DFT results

We ran linear response in r2SCAN on In3Se4 (space group R-3m) and found that its electron-phonon coupling constant λ is 0.72.

When PRbSe3 (space group P3_121) is calculated with AMSET without the carriers' screening of phonons (r2SCAN's bands fitted to HSE06's, with spin-orbit coupling), the AMSET-calculated hole mobility μ_h at 900 K is 1 cm2/V·s, the (S²σ)_max for hole doping (AMSET, T = 900 K) is 2.3 μW/(cm K²), the AMSET thermopower at 900 K for 10¹⁹ cm⁻³ hole doping is 547 uV/K, the ZT_max (p-type, T = 900 K, κ_ph assumed) is 0.19, the hole drift mobility along the second-best axis at T = 900 K from AMSET is 1 cm2/V·s and the hole POP scattering rate at 900 K (undoped crystal) is 693.6 per ps.

When Se2Sn (space group R-3m) is calculated with r2SCAN+rVV10, the ρ_calc is 5.72 g cm⁻³, the energy above the lowest-energy combination of other phases is 6 meV/atom and the cohesive energy per atom is 3.39 eV per atom. When Se2Sn (P-3m1) is measured, the cohesive energy is 3.03 eV per atom (heats of formation). When Se2Sn (trigonal, P-3m1) is measured, the density is 6.01 g/cm³.

When In2O3 (space group Pbcn) is calculated with DFT-r2SCAN, the lattice thermal conductivity κ_a at 300 K from r2SCAN BTE calculations is 11.70 W/m-K, the κ_L along b at 300 K (r2SCAN, phonon BTE) is 11.97 W/m-K, the lattice thermal conductivity κ_L in the c direction at 300 K from the phonon BTE with the r2SCAN functional is 11.80 W/m-K, the phonon MFP at 50% of cumulative κ_L at 300 K from the Boltzmann transport equation with r2SCAN is 87.7 nm, the κ_L (avg., isotopically pure, 300 K, r2SCAN-BTE) is 11.84 W/m-K and the Γ_4ph/Γ_total of heat-carrying phonons at 300 K (r2SCAN, BTE) is 3.8 %. In the lab, In2O3 (Ia-3) shows a thermal conductivity of 10 W/(m K) (300 K) and a thermal conductivity of 15 W/(m K) (single crystal, 300 K).

We ran DFT-HSE06 on CuHgInTe3 (space group C222_1) and found that its theoretical minimum vertical gap between the valence and conduction bands is 0.65 eV, its ρ_calc is 6.56 g cm⁻³ and its energy above the lowest-energy combination of other phases is 2 meV/atom.

When LiNbNiO4 (space group P4_122) is calculated with DFT-HSE06, the theoretical E_g is 4.74 eV.

When the Ir2Si2U(1 0 5) surface (space group I4/mmm) is calculated with DFT-r2SCAN, the work function Φ is 3.85 eV.

When Mo4Nb3Ti2 (space group P-3m1) is calculated with DFT-r2SCAN, the E_form is -0.10 eV per atom.

We ran DFT-r2SCAN on Ba2O16Zr7 (space group R-3) and found that its bulk modulus is 187 GPa.

When CaMnO6SrTi (space group Pma2) is calculated with r2SCAN+U, the largest site-resolved magnetic moment is 2.53 μ_B, the μ_0M_s is 0.00 T and the energy gain of the FM state over the most stable alternative spin configuration is -24 meV per magnetic atom.

When the AgGdTe2(1 0 0) surface (space group P-42_1m) is calculated with DFT-r2SCAN (remark: perhaps lowered by a distortion), the specific surface energy is 0.41 J/m2.

When zinc-blende GaP (space group F-43m) is calculated with HSE06, with r2SCAN's spin-orbit correction, the theoretical absorber energy bandgap (E_g) in the photodiode is 2.22 eV.

When thiospinel CoNi2S4 is calculated with DFT-r2SCAN, the ρ_calc is 4.71 g cm⁻³, the energy above the lowest-energy combination of other phases is 38 meV/atom, the cohesive energy per atom is 4.18 eV per atom and the DOS at E_F is 0.39 per eV per atom.

We ran DFT-r2SCAN on ZrTiPt6 (space group P63/mmc) and found that its ρ_calc is 17.31 g cm⁻³, its energy above the lowest-energy combination of other phases is 17 meV/atom, its cohesive energy per atom is 6.56 eV per atom and its DOS at E_F is 0.13 per eV per atom.

We ran Boltzmann equation in r2SCAN+rVV10 on Bi2Te3 (space group R-3m) (remark: relaxed again to a volume 8% larger than its try's) and found that its Wigner coherence term as a fraction of the total lattice thermal conductivity at 300 K (r2SCAN, Boltzmann transport) is 5.02 %, its κ_L,max/κ_L,min at 300 K (r2SCAN, BTE) is 2.96, its r2SCAN BTE phonon thermal conductivity κ_ph in the direction of poorest heat conduction at 300 K is 0.75 W/m-K, its r2SCAN BTE mode-averaged phonon linewidth normalized by frequency at 300 K is 2.10 % and its orientation-averaged phonon thermal conductivity at 300 K from r²SCAN Boltzmann transport calculations is 1.72 W/m-K. Experiment gives Bi2Te3 (R-3m) a thermal conductivity of 1.5 W/(m K).

We ran DFT-HSE06 on CaAl2P2 (space group P63/mmc) and found that its theoretical E_g is 0.84 eV.